Computed values

Na$_{2}$PtH$_{2}$F$_{8}$ [#12] / r²SCAN / net moment 0.0 μB/atom
ScAsS [#129], neutral point defect $\mathrm{v_{Sc}}$, Sc-rich / r²SCAN / defect formation energy 6.2 eV
Sr$_{5}$ZnNb$_{36}$O$_{96}$ [#6] / HSE06 / computed band gap 3.8 eV
LuIr2 [Fd-3m] / r²SCAN, from the Fermi surface / mean plasma frequency 2.71 eV
VFeAs2 [Pmc2_1] / r²SCAN / energy of formation -0.3 eV/atom
YMn2Ge2 [I4/mmm], (112) facet / r²SCAN / work function 4.2 eV
HoAgSeS [#156] / HSE06 (remark: 4f levels left out) / computed band gap 2.8 eV
Sn3GeTe4 [R3m] / r²SCANh / net moment 0.0 μB/atom
CsPrMnTe3 [Cmcm] / r²SCAN+rVV10 / elongation of the equilibrium shape 1.132 / flatness of the equilibrium shape 1.56 / share of the equilibrium shape on its main form of face 36 % / mean surface energy of the equilibrium shape 0.39 J/m² / formation energy of a 5 nm particle -1.208 eV per atom / sphericity of the equilibrium shape 0.87
orthorhombic PtSi [#62] / LDA / volume 15 Å³/atom; vs lab value: volume 14.95 Å³/atom (diffraction)
Ba$_{2}$ZnS$_{3}$ [#62] / r²SCAN+rVV10 / density 4.58 g/cm³ / energy above competing phases -24 meV/atom; vs lab value: density 4.52 g/cm³ (orthorhombic, calculated from lattice parameters)
Ni2ZnSi2 [P-3m1] / r²SCAN / computed band gap 0.0 eV
RbIn [R-3m], (0001) surface / r²SCAN / work function 1.6 eV
CaGe [#63] / r²SCAN / mean surface energy of the equilibrium shape 0.63 J/m² / share of the equilibrium shape on its main form of face 61 % / flatness of the equilibrium shape 1.13 / elongation of the equilibrium shape 1.17 / sphericity of the equilibrium shape 0.87 / formation energy of a 5 nm particle -0.623 eV per atom
tetragonal Pt$_{2}$Si / r²SCAN+rVV10 / shear modulus 78 GPa / Young's modulus 211 GPa
ZrTi3O8 [Cmmm], neutral O vacancy / r²SCAN+U / change of the net moment by a vacancy 2 μB
Sr$_{10}$Fe$_{10}$O$_{29}$ [#47] / r²SCAN / bulk modulus 155 GPa
Sr7CaRu8F48 [P-1, no. 2] / r²SCAN (remark: the magnetic order is undecided) / largest atomic moment 1.16 μB / magnetisation 0.00 T / lead of parallel spins over the best other order 0.0 meV per magnetic atom
Y12Bi3PaO28 [C2/m] / r²SCANh / energy of formation -3.2 eV/atom
Mg$_{7}$Ta$_{16}$VO$_{48}$ (100) surface [#69] / r²SCAN / surface energy 1.3 J/m2
LiTi$_{2}$N$_{3}$ [#71] / r²SCAN / shear modulus 152 GPa / Young's modulus 370 GPa
LiPd$_{3}$Si$_{2}$ (101) surface [#11] / r²SCAN / surface energy 0.7 J/m2
BaPd$_{3}$Zn$_{2}$ (11$\bar{2}$1) surface [#191] / r²SCAN / surface energy 1.1 J/m2
Ba$_{2}$MgBr$_{6}$ (10$\bar{2}$) surface [#14] / r²SCAN+rVV10 / ionization energy 7.0 eV
ordered Hf$_{0.75}$Zr$_{2.25}$O (01$\bar{1}$5) surface [#155] / r²SCAN / work function 3.3 eV
In$_{4}$(P$_{2}$S$_{6}$)$_{3}$ [#14] / DD-RSH-CAM with spin-orbit coupling / computed band gap 3.0 eV
TaPd6In [P4/mmm] / r²SCAN / density 12.46 g/cm³ / energy above competing phases -20 meV/atom / cohesive energy 4.91 eV/atom / states at Fermi level 0.12 per eV per atom
ordered Ba$_{0.125}$Ca$_{0.875}$Nb$_{2}$O$_{4}$ [#8] / r²SCANh / volume 13 Å³/atom
ScHfAlSi$_{2}$ (110) surface [#44] / r²SCAN / surface energy 1.6 J/m2
orthorhombic Ca$_{2}$Si / r²SCAN+rVV10 / net moment 0.0 μB/atom
TiZn$_{4}$ [#74] / r²SCAN+rVV10 / net moment 0.0 μB/atom
Co7Ge8NbTe8 [P1] / r²SCAN / energy of formation -0.1 eV/atom